Computed values

Q: What does DFT-PBEsol give for Nb2MoWPt2Al10 [Fmm2] (at a pressure of 7.5 GPa)?
A: The atomic volume is 14.5 Å^3/atom.

Q: What does PET-OMat-S (machine-learned potential) give for intermetallic PtFeCo6 [Cmmm]?
A: The atomic volume is 11.7 Å^3/atom.

Task: estimate the BEEF-vdW result for intermetallic Ta4Pd [I4/m] (at a pressure of 2.5 GPa).
Answer: atomic volume 17.6 Å^3/atom

Q: What does DFT-r2SCAN give for InGaAl4Bi4P2 [Cm]?
A: The atomic volume is 28.6 Å^3/atom.

Q: What does DFT-PBEsol give for the magnesium mercury zinc sulfide Mg2HgZnS4 [P3m1]?
A: The atomic volume is 22.4 Å^3/atom.

Q: What does DFT-HSE06 give for intermetallic VAu2 [Cmcm] (uniaxial strain ∥ [100]: -4.5%) (remark: doubtful)?
A: The atomic volume is 16.8 Å^3/atom.
Measurements on unstrained VAu2 (Cmcm) find a volume of 15.93 Å³/atom (diffraction).

Q: What does SevenNet-l3i5 (machine-learned potential) give for the barium aluminum vanadium oxide BaAl2V2O8 [P-3]?
A: The atomic volume is 16.7 Å^3/atom.

Q: What does rev-vdW-DF2 give for sulfur trioxide (SO3) [P2_1/c]?
A: The atomic volume is 13.1 Å^3/atom.
Measurements on it find a volume of 13.78 Å³/atom (diffraction).

Task: estimate the DFT-PBEsol result for barium disilicide (BaSi2) [P4_332] (under biaxial strain of +1.5% in the (001) plane).
Answer: atomic volume 25.1 Å^3/atom
Measurements on unstrained BaSi2 (P-3m1) find a volume of 25.20 Å³/atom (diffraction).

Task: estimate the DFT (LDA) result for the hafnium vanadium bromide HfVBr6 [P-31m] (ferromagnetic alignment).
Answer: atomic volume 26.5 Å^3/atom

Task: estimate the rVV10 result for C5H10N2Se2 [C2/c].
Answer: atomic volume 9.8 Å^3/atom

Q: What does SCAN+rVV10 give for α-TeO2 [P41212]?
A: The atomic volume is 14.4 Å^3/atom.
In the lab, it shows a volume of 14.66 Å³/atom (diffraction).